CsBC7 [P-6m2] by r2SCAN -> calculated band gap 0.45 eV
Li₅TaSi₂O₉ [P4mm] by G0W0 with spin-orbit coupling -> calculated band gap 5.95 eV
LiBaPO₄ [P31c], start: r²SCAN by GW (G0W0 from r2SCAN) -> calculated band gap 7.52 eV
YF₃ [P6₃/m] by r2SCAN -> calculated band gap 8.92 eV
PdCuBe₃Al [R3m] by r2SCAN -> calculated band gap 0.00 eV
K₂TeS₂ [Cmc2₁] by r2SCAN -> calculated band gap 1.25 eV
CaSnS₂ [I4₁/amd] by r2SCAN+rVV10 -> calculated band gap 0.78 eV
LuAuO₂ [P6₃/mmc] by r2SCAN -> calculated band gap 2.75 eV
PdSeIBr [P1̄] by HSE06 -> calculated band gap 1.31 eV
In₂AsSeBr [P3m1] by HSE06 -> calculated band gap 0.82 eV
Cu₂HgSnTe₄ [I4̄2m] by HSE06 -> calculated band gap 0.42 eV
AgNbO₃ [C2/m] by HSE06 -> calculated band gap 3.15 eV [measured: AgNbO3 (phase not stated): band gap 2.9 eV]
CaMgCd [P6̄m2] by r2SCAN -> calculated band gap 0.00 eV
Ca₁₁Sb₁₀ [I4/mmm] by r2SCAN+rVV10 -> calculated band gap 0.00 eV
SrGa₂Sn₄ [Cm] by HSE06 -> calculated band gap 0.00 eV
Cs₂TlBiF₆ [Fm3̄m] by r2SCAN+rVV10 -> calculated band gap 3.13 eV
rhombohedral CsGeI₃ by DD-r2SCANH with spin-orbit coupling -> calculated band gap 1.18 eV [measured: band gap 1.6 eV]
ZrNF [R-3m] by HSE06 -> calculated band gap 3.20 eV
SrPdF₄ [I4/mcm] by r2SCAN -> calculated band gap 1.68 eV
RhAsTe [P213] by DD-r2SCANH with spin-orbit coupling -> calculated band gap 0.84 eV
TlOCl [R3̄m] by HSE06 -> calculated band gap 1.91 eV
CdGe₂O₅ [P1̄] by HSE06 -> calculated band gap 3.61 eV
Bi₄HgS₂I₂ [C2/m] by HSE06 -> calculated band gap 1.48 eV
Cd₃TeO₆ [R3] by HSE06 -> calculated band gap 2.34 eV